Ba2TiNbS6 [P-3m1], (10-10) surface, 5.8 Å film; WC; vacuum work function 3.56 eV
rock-salt BaTe [Fm-3m], (110) surface, 12.3 Å film; DFT (PBEsol); VBM depth below vacuum 3.85 eV [measured: BaTe (cubic, Fm-3m): ionisation energy 4.8 eV (298 K, photoelectric threshold)]
titanium(IV) oxide(B); DFT (PBEsol); atomic volume 11.9 A^3/atom [measured: TiO2 (P42/mnm): volume 10.39 Å³/atom (300 K, diffraction)]
wurtzite indium mononitride(10-10) slab [P63mc], 9.2 Å film; DFT-LDA; calculated bandgap energy 0.33 eV [measured: bulk InN (wurtzite, P63mc): band gap 0.7 eV (298 K, approximate)]
Al2Mg [P-3m1]; DFT-LDA (remark: doubtful); DOS within ~0.4 eV of EF 0.372 states/eV per atom
ordered Zr0.5Ti0.5N [R-3m], Pb(Ti), 1 in 7; PET-MAD-S 1.6 (machine-learned potential); substitutional energy 7.35 eV
ordered LiBa0.5Ca0.5H3 [Fm-3m]; DFT (PBEsol); polycrystalline transverse sound velocity 4.013 km s⁻¹; Debye characteristic temperature from elastic data 590.8 K
ZrSSe [P3m1], sheet, 1 layer; DFT-LDA (remark: doubtful); E_vac − E_CBM 5.42 eV
Sc2AlN3 [Immm], (001) surface, 4.6 Å film; DFT (PBE); vacuum work function 3.18 eV
PbGe [F-43m], neutral Pb vacancy, 32-atom cell, Pb-rich; DFT (PBE); formation energy E_f 0.61 eV
PtAs(11-20) slab [P63/mmc], 7.8 Å film; r²SCAN+rVV10; vacuum work function 4.48 eV
GaNaCs2Cl6 [R-3m]; PBE+D3(BJ); directionally averaged hole effective mass (harmonic mean) 2.079 m0
Ge2N2O(010) slab [Cmc21], 5.8 Å film; HSE06@PBE; E_vac − E_CBM 4.65 eV
Hf2ZrTiO8 [P-42m], neutral O vacancy (4-fold site), 24-atom cell; DFT (PBEsol); largest displacement magnitude among host-lattice atoms 0.140 Å
Mn3Ge(0001) slab [P63/mmc], 8.2 Å film; DFT (PBEsol); magnetization M 0.73 μB/atom
Al2CuAg(110) slab [P4mm], 8.0 Å film; DFT-LDA; vacuum work function 4.56 eV